trigonal barium disilicide, -1.5% (11$\bar{2}$0) biaxial strain / r2SCAN / volume 25 A^3/atom; vs measured: unstrained BaSi2 (P-3m1): volume = 25.20 Å³/atom (diffraction)